{"formula": "Ba-I", "xc": "r²SCAN", "volume per atom [Å3/atom]": 65.1, "experimental value": "volume 62.50 Å³/atom (5 K, diffraction)"}
{"formula": "Pd3Ni3Mn2N2", "sg": "P4mm", "case": "+0.8% strain applied along the [001] axis", "xc": "GGA-PBE", "calculated energy gap [eV]": 0.00}
{"formula": "VMo3Ge4Si4", "sg": "Imm2", "xc": "DFT-LDA", "remark": "doubtful: it includes the strain energy of another functional's geometry", "E_f [eV/atom]": -0.35}
{"formula": "InSb-IV", "sg": "Cmcm", "xc": "GGA-PBE", "DOS near E_F (about ±0.4 eV) [states/eV per atom]": 0.372}